Task: estimate the DFT-PBEsol result for matlockite-type BaClF (P4/nmm).
Answer: C33 67.47 GPa, C44 20.12 GPa, Poisson's ratio (Hill) 0.314, longitudinal sound velocity vl (polycrystalline) 4.007 km s⁻¹, vt (polycrystal) 2.088 km s⁻¹ and ΘD (elastic) 245.5 K
In experiments on it, the C33 is 65.6 GPa (sound velocities) and the C44 is 20.4 GPa (sound velocities).

Task: estimate the DFT-PBEsol result for tetragonal GeO₂ (ε_biax = +1% in the (001) plane, all other strains zero).
Answer: nearest-neighbor distance averaged over all atoms 1.887 angstrom, minimum distance from O to its nearest neighbors 1.887 angstrom and longest O–neighbour distance in the first coordination sphere 1.940 angstrom